Calculated properties

We ran GW (G₀W₀@PBE) on Ti2SnGeO8 (space group P-1) and found that its theoretical electronic band gap is 3.14 eV.
We ran DFT-PBE on a neutral C vacancy (site 2 of 6) in TiSiC2 (space group P3m1) (36-atom cell) (remark: doubtful: the moment doesn't fit the electron count, so bands are partly filled on this k-mesh) and found that its cell spin magnetic moment is 1.809 μB and its highest spin moment of any atom is 0.343 μB.
We ran DFT-PBEsol on S substituting for C (site 2 of 2) in Ta2NbC3 (space group C2/m) (1 in 15) and found that its lattice parameter a is 5.495 Å, its length of lattice vector b is 9.521 Å, its lattice parameter c is 3.172 Å, its average bond length at the dopant site (6 nearest neighbors) is 2.447 Å and its change in cell volume per atom is 2.949 %.
We ran HSEsol on the (0 1 0) surface plane of AgBiS (space group Pnma) (6.6 Å thick film) and found that its ionisation energy is 5.30 eV.
When a freestanding sheet of InGaS2 (space group R3m) (layer count 2) is calculated with DFT (LDA), the harmonic average of the effective mass of holes over crystal directions is 3.673 m_e.
When aluminum arsenide is calculated with rSCAN, the theoretical electronic band gap is 1.84 eV. Experimentally, AlAs (F-43m) has a band gap of 2.16 eV (298 K).
We ran optB86b-vdW on the (001) surface of MoFe2B4 (space group Immm) (18.8 Å film) and found that its work function φ is 4.83 eV.
When neutral antisite Ni on the Co sublattice in Ru2CoNiAl4 (space group R-3m) (simulation box of 32 atoms) is calculated with DFT-PBEsol (remark: doubtful), the average DOS within approximately ±0.4 eV of the Fermi level is 0.241 states/eV per atom.
When the (0001) surface plane of hexagonal lanthana (space group P-3m1) (6.2 Å thick film) is calculated with DFT-r2SCAN, the ionisation energy is 5.80 eV.
We ran HSE06@PBE on the (1 0 0) surface plane of SiGeN2O (space group P21) (9.5 Å thick film) and found that its theoretical electronic band gap is 4.58 eV.
When 2H-WSSe (space group P63mc) is calculated with vdW-DF-cx, the heat of formation is -0.76 eV/atom.
When MgZnO2 (space group Pmn21) is calculated with PBE0@PBE, the theoretical electronic band gap is 4.30 eV. As measured, MgZnO2 (alloy, P63mc) has a band gap of 4.5 eV (film).
We ran rev-vdW-DF2 on a sheet of SnGeSb4Te8 (space group C2/m) (2 layers) and found that its ionisation energy is 4.81 eV.
When a sheet of TiSTe (space group P3m1) (2 layers) is calculated with PBE+D3(BJ) (remark: doubtful), the work function φ is 4.59 eV.
We ran DFT-PBEsol on HfTiCo2Sb2 (space group R3m) and found that its elastic stiffness coefficient c13 is 104.2 GPa, its elastic stiffness coefficient c33 is 259.7 GPa, its elastic stiffness coefficient c44 is 91.91 GPa and its ν_VRH is 0.268.
We ran HSE06@PBE on the (0 0 1) surface plane of InGaAlN3 (space group P21) (14.7 Å thick film) and found that its theoretical electronic band gap is 2.82 eV.
We ran PBE+D3(BJ) on SnPtS2Se2 (space group Pm) and found that its Voigt–Reuss–Hill shear modulus is 28.47 GPa, its VRH-averaged elastic modulus E is 70.71 GPa and its ν_VRH is 0.242.
When the (1 0 0) surface plane of HfPtGe2 (space group Pmn21) (5.7 Å thick film) is calculated with AM05, the work function φ is 4.23 eV.
We ran DFT-PBEsol on the (001) surface of TaNb2C3 (space group Immm) (9.5 Å film) and found that its work function φ is 3.75 eV.
We ran DFT-PBEsol on cadmium indium selenide (space group P-42m) and found that its atomic volume is 28.1 Å³/atom.
When the (1 1 0) surface plane of delta-titanium hydride (4.7 Å thick film) is calculated with DFT-r2SCAN, the surface energy is 1.67 J/m^2.
When the (11-20) surface plane of Mg2AsI (space group R3m) (6.6 Å thick film) is calculated with DFT (LDA) (remark: doubtful: the cell's symmetry or starting geometry may have kept it from a lower structure), the electron affinity χ is 3.87 eV.
We ran DFT-PBEsol on the (10-10) surface plane of MnFeTe2 (space group P-3m1) (3.5 Å thick film) and found that its average DOS within approximately ±0.2 eV of the Fermi level is 1.098 states/eV per atom and its highest spin moment of any atom is 3.693 μB.
We ran DFT-PBEsol on As substituting for Te in Li2Cu2SeTe (space group P4mm) (1 in 4) and found that its ΔE_sub is 0.33 eV.
We ran optB86b-vdW on a neutral S vacancy (next to 2 Bi and 4 Sb) in a sheet of BiSbSTe2 (20-site supercell, all Δμ = 0 relative to the elemental phases) (remark: doubtful: it includes the strain energy of another functional's geometry) and found that its defect formation enthalpy ΔHf is 2.00 eV.
When neutral interstitial H in HfWCN (space group P3m1) (simulation box of 36 atoms) is calculated with DFT-r2SCAN, the average DOS within approximately ±0.4 eV of the Fermi level is 0.323 states/eV per atom.
We ran DFT-PBE on MgAg (space group P4/mmm) (with +1.5% equibiaxial strain applied parallel to (001)) and found that its lattice parameter a is 3.383 Å and its lattice parameter c is 3.278 Å.
We ran DFT-PBE on the (110) surface of LiSn (space group P2/m) (10.8 Å film) and found that its work function φ is 3.81 eV.
We ran HSEsol on the (0 0 1) surface plane of β-TaNO (10.1 Å thick film) and found that its theoretical minimum direct band gap is 2.861 eV. Experimentally, bulk TaNO (P21/c) has a smallest direct gap of 2.67 eV (powder, optical).
When B1 potassium bromide is calculated with DFT (LDA), the one-third of the trace of the high-frequency dielectric tensor is 2.659, the direction-averaged n(0) is 1.631 and the signed birefringence (nε − nω) is 0.000. Experiment gives it an electronic permittivity of 2.3 (NaCl type, infrared reflectivity oscillator fit) and a refractive index of 1.5599 (at 589.3 nm, 293 K).
When the (0 1 0) surface plane of TaMo (space group Cmmm) (11.7 Å thick film) is calculated with DFT-PBE, the work function φ is 4.64 eV.
When Hf4AuZn (space group C2/m) is calculated with PET-OMat-S (machine-learned potential), the heat of formation is -0.32 eV/atom.